crystal  symmetry  system  experiment  theory  remark  highest zone-center phonon frequency [cm-1]
demicheleite-(Br) (BiSBr)  -  ε_biax = -4.5% in the (100) plane, all other strains zero  unstrained BiSBr (Pnma): highest zone-centre phonon = 286.7 cm⁻¹ (Raman spectroscopy)  PBE+D3(BJ)  without LO-TO splitting  303
orthorhombic Hf1 O4 Si1  Cmmm  -  Hf1 O4 Si1 (I41/amd): highest zone-centre phonon = 1022 cm⁻¹ (powder, Raman spectroscopy)  PBE  without LO-TO splitting  831
tetragonal O4 Si1 Zr1  I41/amd  uniaxial strain ∥ [110]: -3%  unstrained O4 Si1 Zr1 (zircon, tetragonal, I41/amd): highest zone-centre phonon = 1008 cm⁻¹ (Raman spectroscopy)  r²SCAN  without LO-TO splitting  1018
trigonal Al1 As1 Ga1 Sb1  P3m1  ε_biax = -0.8% in the (0001) plane  -  LDA  without LO-TO splitting  338
orthorhombic intermetallic Ag3Cu3Sn2  Amm2  -  -  PET-OMat-S (machine-learned potential)  without LO-TO splitting  178
hexagonal indium telluride (InTe)  P63/mmc  uniaxial strain ∥ [11-20]: +0.75%  -  r2SCAN+rVV10  without LO-TO splitting  206
tetragonal niobium arsenide (NbAs)  I41md  using the NbP cell parameters  unstrained NbAs (non-centrosymmetric body-centred tetragonal (NbAs type), I41md): highest zone-centre phonon = 268.2 cm⁻¹ (single crystal, 300 K, polarized micro-Raman)  PBEsol  without LO-TO splitting  313
trigonal cadmium mercury telluride (CdHgTe2)  P3m1  -  -  PBEsol  without LO-TO splitting  143